DFT results

1. CaTh4Co4(001) surface (#59), spin polarisation off: r²SCAN+rVV10 surface energy 0.6 J/m²
2. Na2CdCl4 (#55): r²SCAN+rVV10 density 3.10 g/cm³, energy above competing phases 3 meV/atom, cohesive energy 3.10 eV/atom
3. W2Se2IBr (#115): HSE06+D3 net moment 0.0 μB per atom
4. SrCCl(001) surface (#12): r²SCAN+rVV10 ionization potential 6.8 eV
5. PbAs2O6 (#162): HSE06+D3 volume 12 Å³ per atom
6. Na4BaO3 (#12), element: Na, temperature: 600, vacancies: 0: PET-MAD, by classical dynamics log10 of Na's tracer diffusion coefficient (or its upper limit) at 600 K in the perfect crystal, in dynamics under a universal potential -5.80 cm²/s, log10 of Na's ionic conductivity (or its upper limit) at 600 K in the perfect crystal, in dynamics under a universal potential -0.50 S/cm, activation energy of Na's diffusion in the perfect crystal, in dynamics under a universal potential 0.29 eV
7. Pd6As2Te (#189): GGA-PBEsol density 10.61 g/cm³, states at Fermi level 0.63 per eV per atom
8. CsPt5GaSb2 (#123): r²SCAN+rVV10 volume 22 Å³ per atom
9. SrLaAl4 (#51): r²SCAN energy of formation -0.4 eV per atom
10. LiCuNb2S4 (#166): r²SCAN mean surface energy of the equilibrium shape 0.92 J/m², share of the equilibrium shape on its main form of face 47 %, flatness of the equilibrium shape 1.74, formation energy of a 5 nm particle -1.055 eV per atom
11. CsLiMoO4 (#216): G0W0@r²SCAN least direct gap by G0W0 from r2SCAN 7.15 eV, excess of the least direct gap over the band gap by G0W0 from r2SCAN 0.00 eV [measured: optical gap 4.2 eV (single crystal, optical absorption edge)]
12. LaNiGa2 (#65): r²SCAN volume 20 Å³ per atom